{"compound": "Ge2Nb3Si2Zr", "space_group": "Pmm2, #25", "method": "PET-OMat-S (machine-learned potential)", "remark": "doubtful: it relaxed to a cell whose proportions differ from the given one's by over 8%", "volume [Å³/atom]": 17.3}
{"compound": "Cl5Cs3Tl2", "space_group": "P4/mmm, #123", "method": "DFT-PBE", "volume [Å³/atom]": 34.0}
{"compound": "S3SeTe2Zn6", "space_group": "P31m, #157", "method": "DFT-PBE", "volume [Å³/atom]": 23.7}
{"compound": "WNbS2Se2", "space_group": "P-6m2", "method": "PBE+D3(BJ)", "volume [Å³/atom]": 19.2}
{"compound": "ordered Zr0.5Ti0.5Si", "space_group": "Pmn21, #31", "system": "-3% uniaxial strain parallel to [001]", "method": "DFT-PBEsol", "volume [Å³/atom]": 15.7}
{"compound": "AgTi2", "space_group": "I4/mmm, #139", "method": "EAM (force field)", "volume [Å³/atom]": 17.9}
{"compound": "AuCuSbBi", "space_group": "P3m1", "method": "PET-OMat-S (machine-learned potential)", "volume [Å³/atom]": 23.1}
{"compound": "Pb2STe6Zn5", "space_group": "R3m, #160", "method": "DFT-PBE", "volume [Å³/atom]": 32.1}
{"compound": "BaMgNNa2O8P", "space_group": "P3, #143", "system": "+2.4% uniaxial strain parallel to [11-20]", "method": "PET-OMAD-S (machine-learned potential)", "volume [Å³/atom]": 11.9}
{"compound": "CoNi3O4", "space_group": "Cmmm, #65", "method": "DFT-PBE", "volume [Å³/atom]": 9.5}
{"compound": "AsLaOZn", "space_group": "P4/nmm, #129", "system": "at a pressure of 4 GPa", "method": "DFT-PBEsol", "volume [Å³/atom]": 17.5}
{"compound": "CoB", "space_group": "Pnma", "system": "-2.25% biaxial strain in the (001) plane", "method": "CHGNet 0.3.0 (machine-learned potential)", "volume [Å³/atom]": 7.6, "experimental value": "unstrained CoB (Pnma): volume = 7.86 Å³/atom (diffraction)"}
{"compound": "RuNi", "space_group": "R-3m", "system": "+2% biaxial strain in the (0001) plane", "method": "DFT-PBE", "volume [Å³/atom]": 12.8}
{"compound": "HfTi3Ge2Si6", "space_group": "P2", "system": "-0.75% biaxial strain in the (001) plane", "method": "MACE-MPA-0 (machine-learned potential)", "volume [Å³/atom]": 14.9}
{"compound": "ordered Ga0.2Sc0.8N", "space_group": "R-3m, #166", "method": "PET-OMAD-S (machine-learned potential)", "volume [Å³/atom]": 10.8}
{"compound": "Tl3SbCl6", "space_group": "Fm-3m", "system": "at 6 GPa", "method": "DFT-PBE", "volume [Å³/atom]": 29.6}
{"compound": "diamond-cubic germanium", "method": "r2SCAN+rVV10", "volume [Å³/atom]": 22.8, "experimental value": "volume = 22.64 Å³/atom (298 K, diffraction)"}
{"compound": "BaBiMnP", "space_group": "I4/mmm, #139", "method": "PET-OMat-S (machine-learned potential)", "volume [Å³/atom]": 27.5}
{"compound": "alpha-copper indium selenide", "method": "DFT-PBEsol", "volume [Å³/atom]": 24.1, "experimental value": "volume = 24.30 Å³/atom (293 K, diffraction)"}
{"compound": "AlAs2B3N6", "space_group": "P3m1, #156", "system": "at a pressure of 8 GPa", "method": "PBE+D3(BJ)", "volume [Å³/atom]": 9.6}
{"compound": "CrO2 (chromium(IV) oxide)", "space_group": "Pbcn, #60", "method": "MACE-MPA-0 (machine-learned potential)", "volume [Å³/atom]": 10.0, "experimental value": "CrO2 (P42/mnm): volume = 9.50 Å³/atom (diffraction)"}
{"compound": "AsGaInN", "space_group": "P3m1, #156", "method": "SevenNet-0 (machine-learned potential)", "volume [Å³/atom]": 20.0}
{"compound": "zinc-blende copper monoxide", "method": "DFT-r2SCAN", "volume [Å³/atom]": 11.2, "experimental value": "CuO (C2/c): volume = 10.11 Å³/atom (diffraction)"}
{"compound": "CFKO3Sr", "space_group": "P-6m2, #187", "system": "+3% uniaxial strain parallel to [0001]", "method": "PBE+D3(BJ)-ATM", "volume [Å³/atom]": 16.6, "experimental value": "unstrained CFKO3Sr (P-6m2): volume = 16.07 Å³/atom (293 K, diffraction)"}
{"compound": "ordered GaP0.5Sb0.5", "space_group": "F-43m, #216", "method": "DFT-r2SCAN", "volume [Å³/atom]": 24.4}
{"compound": "CuTe", "space_group": "F-43m", "method": "DFT-PBEsol", "volume [Å³/atom]": 24.3, "experimental value": "CuTe (Pmmn): volume = 22.45 Å³/atom (diffraction)"}
{"compound": "Ga4PAs2Sb", "space_group": "R3m", "system": "+3% biaxial strain in the (0001) plane", "method": "GFN1-xTB (tight binding)", "volume [Å³/atom]": 25.9}
{"compound": "ScAlN2", "space_group": "P4/mmm", "system": "-1.6% biaxial strain in the (110) plane", "method": "DFT-PBEsol", "volume [Å³/atom]": 9.7}
{"compound": "zinc-blende SiGe", "space_group": "F-43m", "method": "rSCAN", "volume [Å³/atom]": 21.4}
{"compound": "CN3Ti8", "space_group": "C222, #21", "method": "PET-OMAD-S (machine-learned potential)", "volume [Å³/atom]": 12.5}
{"compound": "GaIn5N6", "space_group": "Cm, #8", "system": "+0.8% uniaxial strain parallel to [001]", "method": "GFN1-xTB (tight binding)", "volume [Å³/atom]": 16.6}
{"compound": "InPd2Sr2", "space_group": "C2/c, #15", "method": "DFT-PBE", "volume [Å³/atom]": 26.4, "experimental value": "volume = 25.54 Å³/atom (diffraction)"}